Calculated properties

Task: estimate the GW (G0W0 from r2SCAN) result for a neutral oxygen self-interstitial in CrO12TeW2 [P1, #1] (32-atom simulation cell).
Answer: computed widest DOS gap near the Fermi level EF 1.859 eV and computed energy gap between occupied and unoccupied states 1.859 eV

Task: estimate the HSE result for N substituting for O (site 6 of 8) in Ga3AlSiO8 [Cm] (1 in 16).
Answer: computed widest DOS gap near the Fermi level EF 2.612 eV, computed energy gap between occupied and unoccupied states 2.612 eV, cell spin magnetic moment 1 μB and highest spin moment of any atom 0.640 μB

Task: estimate the HSE result for rhombohedral double perovskite Ba2BiO6Sb.
Answer: computed widest DOS gap near the Fermi level EF 2.917 eV and computed energy gap between occupied and unoccupied states 2.917 eV

Q: What does HSE give for a copper-on-silver substitution (site 1 of 4) in silver chloride [R3m, #160] (substituted fraction x = 1/16)?
A: The computed widest DOS gap near the Fermi level EF is 2.293 eV and the computed energy gap between occupied and unoccupied states is 2.293 eV.
When undoped AgCl (face-centred cubic, Fm-3m) is measured, the band gap is 3.3 eV.

Q: What does HSE give for MgO7Zn6 [Cm, #8]?
A: The computed widest DOS gap near the Fermi level EF is 2.678 eV and the computed energy gap between occupied and unoccupied states is 2.678 eV.

Q: What does r2SCAN+rVV10 give for a bromine-on-sulfur substitution (site 4 of 4) in S8Sn3Zr [P-3m1, #164] (substituted fraction x = 1/24) (remark: doubtful)?
A: The computed widest DOS gap near the Fermi level EF is 0.892 eV.

Task: estimate the B1WC result for a neutral Ge-on-Si antisite (next to 1 Ge and 3 Si) in GeSi3 [Pmm2] (32-atom cell).
Answer: computed widest DOS gap near the Fermi level EF 0.837 eV and computed energy gap between occupied and unoccupied states 0.837 eV

Task: estimate the evGW@r2SCAN result for a phosphorus-on-oxygen substitution (site 2 of 4) in barium tellurate [P21/c, #14] (substituted fraction x = 1/32).
Answer: computed widest DOS gap near the Fermi level EF 3.467 eV and computed energy gap between occupied and unoccupied states 3.467 eV

Task: estimate the GW (G0W0 from r2SCAN) result for Sb substituting for Se (3-fold site) in Cs2BaCd2Se4 [C2/m] (1 in 12).
Answer: computed widest DOS gap near the Fermi level EF 1.282 eV and computed energy gap between occupied and unoccupied states 1.191 eV

Task: estimate the DD-PBE0 result for hexagonal InGaO3 [P63/mmc].
Answer: computed widest DOS gap near the Fermi level EF 3.922 eV and computed energy gap between occupied and unoccupied states 3.922 eV
In experiments on InGaO3 (β-Ga2O3 type, C2/m), the band gap is 3.3 eV (approximate).

Q: What does revTPSS give for a bromine-on-tellurium substitution (3-fold site) in Chevrel-phase Mo3Te4 (substituted fraction x = 1/16)?
A: The computed widest DOS gap near the Fermi level EF is 0.819 eV and the computed energy gap between occupied and unoccupied states is 0.000 eV.
Measurements on undoped Mo3Te4 (hR15, R-3) find a band gap of 0 eV (a metal, no gap).

Q: What does DD-RSH-CAM give for alpha-rubidium azide?
A: The computed widest DOS gap near the Fermi level EF is 7.760 eV and the computed energy gap between occupied and unoccupied states is 7.760 eV.

Task: estimate the AM05 result for a lead-on-magnesium substitution in dimagnesium carbide [Fm-3m, #225] (substituted fraction x = 1/32).
Answer: computed widest DOS gap near the Fermi level EF 0.554 eV and computed energy gap between occupied and unoccupied states 0.000 eV

Q: What does HSE give for LiTlZnSe2 [P3m1]?
A: The computed widest DOS gap near the Fermi level EF is 1.424 eV and the computed energy gap between occupied and unoccupied states is 1.424 eV.

Task: estimate the DFT-LDA result for hafnium(IV) nitride [C2/m, #12].
Answer: computed widest DOS gap near the Fermi level EF 0.929 eV and computed energy gap between occupied and unoccupied states 0.929 eV
Experimentally, Hf3N4 (cubic (c-Hf3N4), I-43d) has a band gap of 1.8 eV.

Q: What does HSE give for neutral interstitial helium in sodalite-type Al6Cd4O12S (46-atom simulation cell)?
A: The computed widest DOS gap near the Fermi level EF is 4.386 eV and the computed energy gap between occupied and unoccupied states is 4.386 eV.

Task: estimate the HSE result for an arsenic-on-sulfur substitution (site 1 of 3) in MgS3Te3Zn5 [P3m1, #156] (substituted fraction x = 1/9).
Answer: computed widest DOS gap near the Fermi level EF 1.207 eV and computed energy gap between occupied and unoccupied states 0.000 eV

Q: What does HSE give for a two-dimensional (2D) nanosheet of aluminum oxychloride?
A: The computed widest DOS gap near the Fermi level EF is 5.830 eV and the computed energy gap between occupied and unoccupied states is 5.830 eV.

Task: estimate the mTASK result for the neutral bromine vacancy (site 2 of 2) in AgBr6Na2Sb [R3, #146] (30-atom simulation cell).
Answer: computed widest DOS gap near the Fermi level EF 1.704 eV and computed energy gap between occupied and unoccupied states 1.704 eV

Task: estimate the HSE result for CuMg2O6Te [P1, #1].
Answer: computed widest DOS gap near the Fermi level EF 3.598 eV, computed energy gap between occupied and unoccupied states 3.598 eV and highest spin moment of any atom 0.779 μB

Q: What does HSE give for chalcopyrite CuGaS2 [I-42d]?
A: The computed widest DOS gap near the Fermi level EF is 2.150 eV and the computed energy gap between occupied and unoccupied states is 2.150 eV.
Experiment gives it a band gap of 2.53 eV (chalcopyrite, 298 K, direct).

Task: estimate the DD-r2SCANH result for BeGeNa2Se4 [I-4, #82].
Answer: computed widest DOS gap near the Fermi level EF 3.536 eV and computed energy gap between occupied and unoccupied states 3.536 eV

Task: estimate the HSE result for a silicon-on-titanium substitution in cubic strontium titanate (substituted fraction x = 1/8).
Answer: computed widest DOS gap near the Fermi level EF 3.287 eV and computed energy gap between occupied and unoccupied states 3.287 eV
Experiment gives undoped SrTiO3 (perovskite, Pm-3m) a band gap of 3.25 eV (ellipsometry).

Task: estimate the r²SCAN result for a neutral Zn vacancy in CaZnTeO5 [C2/c] (32-atom cell).
Answer: computed widest DOS gap near the Fermi level EF 2.336 eV and computed energy gap between occupied and unoccupied states 0.000 eV

Task: estimate the HSE result for a chromium-on-vanadium substitution in O7P2V [P21, #4] (substituted fraction x = 1/4) (remark: doubtful).
Answer: computed widest DOS gap near the Fermi level EF 2.024 eV

Q: What does HISS give for a phosphorus-on-oxygen substitution (site 1 of 3) in BaGaO5Ta [C2/c, #15] (substituted fraction x = 1/20)?
A: The computed widest DOS gap near the Fermi level EF is 2.795 eV, the computed energy gap between occupied and unoccupied states is 2.795 eV, the cell spin magnetic moment is 1 μB and the highest spin moment of any atom is 0.551 μB.

Q: What does GGA-PBEsol give for Tl substituting for Hg in HgGaAlS3Se [P1] (1 in 5) (remark: doubtful: the moment doesn't fit the electron count, so bands are partly filled on this k-mesh)?
A: The computed widest DOS gap near the Fermi level EF is 0.966 eV and the computed energy gap between occupied and unoccupied states is 0.000 eV.

Q: What does GGA-PBEsol give for neutral interstitial phosphorus in tantalum pentoxide [Cmmm, #65] (28-atom simulation cell)?
A: The computed widest DOS gap near the Fermi level EF is 1.235 eV and the computed energy gap between occupied and unoccupied states is 0.000 eV.
Experiment gives undoped Ta2O5 (phase not stated) a band gap of 4.0 eV (approximate).

Task: estimate the DSH result for a selenium-on-oxygen substitution (site 2 of 2) in gold(III) phosphate [C2/c, #15] (Se doping level: 4.17%).
Answer: computed widest DOS gap near the Fermi level EF 3.602 eV and computed energy gap between occupied and unoccupied states 3.602 eV

Task: estimate the HSE result for NNiOSc [Pmmm, #47].
Answer: computed widest DOS gap near the Fermi level EF 2.089 eV, computed energy gap between occupied and unoccupied states 2.089 eV and highest spin moment of any atom 1.655 μB

Task: estimate the M08-HX result for CdZn2STe2 [I-4m2].
Answer: computed widest DOS gap near the Fermi level EF 4.105 eV and computed energy gap between occupied and unoccupied states 4.105 eV

Task: estimate the HSE result for the neutral lutetium vacancy (site 4 of 4) in Lu4O9Sr3 [R3, #146] (32-atom simulation cell).
Answer: computed widest DOS gap near the Fermi level EF 4.220 eV, computed energy gap between occupied and unoccupied states 0.062 eV, cell spin magnetic moment 3 μB and highest spin moment of any atom 0.557 μB